crystal  symmetry  case  theory  remark  result  experiment
YAlO3  R-3c, #167  (11-20) surface, slab thickness = 10.5 Å  PET-OMat-S (machine-learned potential)  -  surface energy 1.2 J/m²  -
TaSiAs  P4/nmm  (100) surface, 8.7 Å film  LDA  doubtful: it includes the strain energy of another functional's geometry  surface energy 2.3 J/m²  -
LiRuN  P63mc  Mn substituting for Ru, under +1.6% of biaxial strain in the (0001) plane (on the ordered crystal's own axes), 1 in 8  PBEsol  doubtful  theoretical gap between filled and empty levels 0.000 eV  -
BiSbTe3  -  2D sheet  PBE  -  electron affinity 4.4 eV  -
MgCd4SSe4  Imm2, #44  Se-site As (site 2 of 4), 12.5% As doping  PBEsol  -  lattice constant a 4.190 Å; lattice constant b 4.194 Å; lattice constant c 30.68 Å; mean distance from the doped site to its 4 nearest neighbours 2.595 Å; change in volume per atom -0.263 %  -
YCo2Ge2  I4/mmm, #139  (100) surface, slab thickness = 5.9 Å  r²SCAN  -  density of states within about 0.2 eV of the Fermi level 0.796 states/eV per atom  -
PbSnSSe  R3m  (11-20) surface, 8.4 Å film  HSEsol  -  theoretical band gap 1.4 eV  -
KCu3S2  C2/m, #12  -  PET-OMAD-S (machine-learned potential)  -  volume 17 Å³ per atom  volume 18.23 Å³/atom (diffraction)
Si2CN4  Aea2, #41  (100) surface, slab thickness = 8.3 Å  PBE  doubtful: it includes the strain energy of another functional's geometry  surface energy 1.2 J/m²  -
NbWSe4  P-6m2, #187  Se-site Cl (next to 3 Nb), on 1 of 16 sublattice sites  MACE-MPA-0 (machine-learned potential)  doubtful: it includes the strain energy of another functional's geometry  substitution energy -0.9 eV  -
HfZr2TiS8  C222, #21  -  PBEsol  -  density 4.204 g/cm³; mean distance to the nearest neighbour 2.452 Å; lattice constant a 7.030 Å; lattice constant b 10.63 Å; lattice constant c 7.036 Å; mean distance from S to its 3 nearest neighbours 2.490 Å  -
chalcopyrite BeSiN2  I-42d, #122  (110) surface, slab thickness = 5.8 Å  PBE  -  theoretical smallest direct gap 3.082 eV  -